Formula; Symmetry; Case; Method; Remark; Result; experiment
corundum-type rhodium sesquioxide; -; (0001)-oriented surface, film 14.0 angstroms in thickness; GGA-PBEsol; -; EA 4.59 eV; -
Si5Ge2C; P-42m; -; PET-OMAD-S (machine-learned potential); -; "VRH shear modulus G 49.73 GPa; E_Hill 128.3 GPa; ΔH_mix relative to Si₅Ge₃ (P-43m) and Si₅C₃ (P-43m) 105.2 meV/atom; Poisson's ratio (Voigt–Reuss–Hill average) 0.290; empirically estimated Vickers hardness 7.510 GPa; polycrystalline longitudinal sound velocity 6.927 km s⁻¹"; -
cubic rhenium trioxide; -; -; r²SCAN; doubtful; density of electronic states g(E) within roughly 0.4 eV on either side of the Fermi level 0.250 states/eV per atom; -
BiSbTe₂Se; R3m, rhombohedral; sheet, 1 layer thick; LDA+SOC; doubtful; EA 5.39 eV; -
L-antimony(III) oxyfluoride; -; neutral missing Sb atom, 24-atom supercell; LDA; -; "net magnetic moment of the simulation cell (spin only) 1 μ_B; max. atomic spin moment ms 0.229 μ_B"; -
WMoSe2Te2; Pm; sheet, 2 layers; PET-OMat-S+D3(BJ) (machine-learned potential); -; energy of cleavage 0.56 J/m²; -
AlBN₂; P3m1, trigonal; (11-20)-oriented surface, film 4.3 angstroms in thickness; r²SCAN; -; EA 2.96 eV; -
CdZnSSe; R3m, rhombohedral; (11-20)-oriented surface, film 10.0 angstroms in thickness; HSE06@PBE; -; calculated VBM–CBM gap 2.49 eV; Cd0.5Zn0.5S0.5Se0.5 (wurtzite, P63mc): band gap 2.45 eV (film, 300 K, optical transmission)
Nb₂AsP; Imm2, orthorhombic; (010)-oriented surface, film 3.4 angstroms in thickness; GGA-PBE; doubtful: it includes the strain energy of another functional's geometry; surface energy γ 1.84 J/m²; -
Mg₂Zn₃S₄Se; R3m, rhombohedral; -; GGA-PBEsol; -; "unit-cell edge length a 3.897 angstrom; c-axis length 48.18 angstrom"; -
Zr₂NbCN₂; Imm2, orthorhombic; (010)-oriented surface, film 9.0 angstroms in thickness; LDA; -; vacuum work function 3.08 eV; -
IrSi₂; Fm-3m, cubic; (111)-oriented surface, film 16.4 angstroms in thickness; PET-OMat-S (machine-learned potential); -; surface energy γ 0.97 J/m²; -
MgCdZnO₃; Cm, monoclinic; -; GGA-PBEsol; -; formation energy per atom -1.70 eV/atom; -
InGaN₂; R3m, rhombohedral; (11-20)-oriented surface, film 6.8 angstroms in thickness; HSE06@PBE; -; calculated VBM–CBM gap 1.65 eV; In0.5Ga0.5N (alloy, wurtzite, P63mc): band gap 1.75 eV (film, 295 K, optical absorption)
Sr2ZrRuO6; I4/m; -; revTPSS; -; total magnetic moment per atom 0.20 μ_B/atom; -
MoSi; P2₁3, cubic; -; r²SCAN; -; density of electronic states g(E) within roughly 0.4 eV on either side of the Fermi level 0.609 states/eV per atom; -
δ1-molybdenum mononitride; -; (11-20)-oriented surface, film 12.8 angstroms in thickness; LDA; doubtful: it includes the strain energy of another functional's geometry; surface energy γ 2.46 J/m²; -
HfSnO₄; P2₁/m, monoclinic; (100)-oriented surface, film 11.3 angstroms in thickness; r²SCAN; -; EA 4.53 eV; -
TaMoSe₂Te₂; P1, triclinic; P substituting for Se (site 3 of 4), 1-in-8 replacement; PBE+D3(BJ); -; "unit-cell edge length a 3.439 angstrom; b lattice parameter 5.994 angstrom; c-axis length 13.46 angstrom; doped-site bond distance d_avg, averaged over the 3 nearest neighbours 2.424 angstrom; relative change in volume per atom -0.839 %"; -
ScAl3N4; Pm-3m; neutral N vacancy (next to 4 Al and 2 Sc), 32-atom cell; r²SCAN; -; "mean radial shift ⟨Δr⟩ of the defect's first neighbours (negative if inward) 0.011 angstrom; largest displacement of a host atom 0.194 angstrom"; -
TaWN₂; Pmn2₁, orthorhombic; -; r²SCAN; -; density of electronic states g(E) within roughly 0.2 eV on either side of the Fermi level 0.470 states/eV per atom; -
LiH2N; C2; neutral H vacancy (site 1 of 2), 32-atom cell, from the pure elements; LDA; doubtful: it includes the strain energy of another functional's geometry; defect formation enthalpy ΔHf 2.92 eV; -
Zr₂CSn MAX phase; -; N substituting for C, 1-in-8 replacement; GGA-PBE; doubtful; substitution energy E_sub -1.37 eV; -
Zr₂W₂C₃; R3m, rhombohedral; neutral missing W atom (site 1 of 2), 28-atom supercell; r²SCAN; -; "mean radial shift ⟨Δr⟩ of the defect's first neighbours (negative if inward) 0.036 angstrom; largest displacement of a host atom 0.259 angstrom"; -